Computed values

Compound  Symmetry  Case  observed  Theory  Remark  Highest phonon wavenumber at q = 0 (without LO–TO splitting) [cm^-1]
scheelite-type LuVO$_{4}$  I4$_{1}$/a, #88  -0.5% isotropic strain within the (110) plane  unstrained LuVO4 (I41/a): highest zone-centre phonon 830 cm⁻¹ (Raman)  DFT-PBEsol  without LO-TO splitting  831
CaGa$_{2}$S$_{2}$Te$_{2}$  C2, #5  -  -  DFT-HSE06  without LO-TO splitting  354
c-Zr$_{3}$N$_{4}$  -  +0.5% isotropic strain within the (110) plane  -  DFT-HSE06  without LO-TO splitting  685
Ni$_{2}$Ga$_{2}$Sn  P$\bar{3}$m1, #164  -3% isotropic strain within the (0001) plane  -  CHGNet 0.3.0 (machine-learned potential)  without LO-TO splitting  186
Hf5ZrGa2N2  Amm2  -  -  DFT-PBEsol  without LO-TO splitting  557
Ti$_{3}$Zn$_{2}$Cd  Cmmm, #65  lattice parameters set to Ti$_{3}$Zn$_{2}$Ga values  -  DFT-HSE06  without LO-TO splitting  285
Ga$_{2}$Sc$_{2}$AlN$_{5}$  R3m, #160  -  -  DFT-r2SCAN  without LO-TO splitting  735
Zn$_{2}$ZrN$_{2}$  P$\bar{3}$m1, #164  -  -  SG4  without LO-TO splitting  513
Mo$_{2}$RhNi  Pmmm, #47  -  -  BEEF-vdW  without LO-TO splitting  234
V$_{2}$Rh  Fd$\bar{3}$m, #227  -  -  PET-OMat-S (machine-learned potential)  without LO-TO splitting  437
RbHgAlF$_{6}$  P312, #149  -  -  SevenNet-0 (machine-learned potential)  without LO-TO splitting  525
ordered TaAs$_{0.5}$P$_{0.5}$  Pmc2$_{1}$, #26  -  -  PET-OMAD-S (machine-learned potential)  without LO-TO splitting  368
Cd$_{3}$Hg$_{3}$Se$_{5}$Te  P3m1, #156  biaxially strained by -1.5% in the (10$\bar{1}$0) plane, cell otherwise fixed  -  DFT-PBEsol  without LO-TO splitting  195
BiSeCl  P3m1, #156  -  -  PET-OMat-S+D3(BJ) (machine-learned potential)  without LO-TO splitting  192
NaLiCdO$_{2}$  P3m1, #156  -  -  DFT-r2SCAN  without LO-TO splitting  503
HgZn2S2Te  Imm2  -  -  DFT-PBEsol  without LO-TO splitting  284
TaNi2In  Fm-3m  -  -  PET-OMAD-S (machine-learned potential)  without LO-TO splitting  200
Ca2CO4  Pnma  on the lattice of Ca2SiO4  -  DFT-r2SCAN  without LO-TO splitting  980
Ga$_{4}$CO$_{4}$  I$\bar{4}$, #82  uniaxial [110] strain of +0.5%  -  DFT-PBEsol  without LO-TO splitting  757
HfRuRhGa  F$\bar{4}$3m, #216  biaxially strained by +4.5% in the (001) plane, cell otherwise fixed  -  DFT-PBEsol  without LO-TO splitting  193
ordered Ga$_{0.25}$In$_{0.75}$As  P2/m, #10  -  -  DFT-PBEsol  without LO-TO splitting  189
Co$_{2}$RuSi$_{2}$  I4/mmm, #139  +2% isotropic strain within the (001) plane  -  DFT-r2SCAN  without LO-TO splitting  542
Ga$_{2}$AlB$_{2}$Sb$_{5}$  R3m, #160  -  -  PET-OMAD-S (machine-learned potential)  without LO-TO splitting  566
KTaF$_{6}$  Fm$\bar{3}$m, #225  lattice parameters set to RbTaF$_{6}$ values  -  PET-MAD-S 1.6 (machine-learned potential)  without LO-TO splitting  668
NiCu$_{2}$Al  F$\bar{4}$3m, #216  lattice parameters set to PtCu$_{2}$Al values  -  DFT-r2SCAN  without LO-TO splitting  256
La2PSb  P4/mmm  on the lattice of La2AsSb  -  DFT-r2SCAN  without LO-TO splitting  152
Cd$_{3}$PbS$_{3}$Te  P3m1, #156  -  -  DFT-PBEsol  without LO-TO splitting  288
PdPtZn$_{10}$  C2/m, #12  -  -  DFT-HSE06  without LO-TO splitting  207
MoO$_{3}$-II  P2$_{1}$/m, #11  uniaxial [001] strain of -1.5%  unstrained MoO3 (Pnma): highest zone-centre phonon 996 cm⁻¹ (298 K, b_u Mo-O stretch, infrared)  rVV10  without LO-TO splitting  994
BeTe  F$\bar{4}$3m, #216  -  BeTe (F-43m): highest zone-centre phonon 461 cm⁻¹ (film, Raman scattering)  DFT-r2SCAN  without LO-TO splitting  455
HfCuZn  Immm, #71  -  -  PET-OMAD-S (machine-learned potential)  without LO-TO splitting  231
ordered HfSe$_{0.5}$S$_{0.5}$  Imma, #74  -  -  DFT-r2SCAN  without LO-TO splitting  307